{"formula": "Y5ScAl2O2 (yttrium scandium aluminum oxide)", "sg": "Amm2", "xc": "HISS", "calculated band gap [eV]": 0.00}
{"formula": "SrMgCoGa2", "sg": "P4/mmm", "case": "spins alternating (001) planes", "xc": "r²SCAN", "largest atomic spin magnetic moment [Bohr magnetons]": 0.504}
{"formula": "Cs4Ca2Cl4IBr3", "sg": "Amm2", "case": "-0.5% uniaxial strain along [010]", "xc": "HSE", "lattice parameter along the a axis [Å]": 7.733, "lattice parameter b [Å]": 7.681, "lattice constant c [Å]": 18.58, "mass per unit volume [g/cm^3]": 3.371, "⟨dNN⟩ [Å]": 3.079, "shortest Cl–neighbor distance in the first coordination shell [Å]": 2.721}
{"formula": "Hg5S2Se2Te", "sg": "C2/m", "xc": "r²SCAN", "mass per unit volume [g/cm^3]": 9.293, "⟨dNN⟩ [Å]": 2.699, "lattice parameter along the a axis [Å]": 13.67, "lattice parameter b [Å]": 4.075, "lattice constant c [Å]": 10.00, "lattice parameter β (conventional cell) [deg]": 119.8}
{"formula": "SrPtGa", "sg": "P213", "xc": "BEEF-vdW", "DOS within ~0.4 eV of EF [states/eV per atom]": 0.501}
{"formula": "TaGeNi12Ga2", "sg": "I4/mmm", "case": "under biaxial strain of -4.5% in the (001) plane", "xc": "GGA-PBEsol", "DOS within ~0.4 eV of EF [states/eV per atom]": 0.725, "ΔE vs. the undeformed cell [meV atom⁻¹]": 41.29, "mean in-plane stress σ∥ (positive = tensile) [GPa]": -14.89}
{"formula": "CrNiSn intermetallic", "sg": "F-43m", "xc": "PBEsol+DMFT", "remark": "not the ground state", "largest local d moment surviving at long times in the paramagnet [Bohr magnetons]": 3.478, "largest instantaneous d-shell magnetic moment [Bohr magnetons]": 3.746}
{"formula": "Ba5Sb2OTe", "sg": "P4/mmm", "case": "constrained to the Ba5Sb2OSe lattice", "xc": "GGA-PBEsol", "electron band mass [m_e]": 0.16}
{"formula": "Pb3Zn3Se5Te", "sg": "P3m1", "xc": "GGA-PBEsol", "remark": "doubtful", "ε∞ (isotropic average)": 9.249, "n_avg (long-wavelength limit, mean over directions)": 3.041}
{"formula": "SiO2", "sg": "P6_322", "xc": "DSH", "calculated minimum direct band gap [eV]": 10.62, "median energy of optical excitations [eV]": 19.35, "measured": "SiO2 (P42/mnm): optical gap 8.75 eV (single crystal, 290 K, optical absorption threshold)"}
{"formula": "TiNbCo5Pt intermetallic", "sg": "Pmm2", "xc": "vdW-DF-cx", "remark": "doubtful: the average over energy may be far from the value at the Fermi level itself, and can even change the other way", "DOS within ~0.2 eV of EF [states/eV per atom]": 0.952}
{"formula": "BaPtO3", "sg": "Cmcm", "xc": "r²SCAN", "V/N [Å³/atom]": 13.8}